Compound	Symmetry	Theory	Mean atomic volume [Å³/atom]	measured
silver phosphate (Ag₃PO₄)	I4̄2m	DFT-PBEsol	14.0	Ag3PO4 (P-43n): volume 13.68 Å³/atom (diffraction)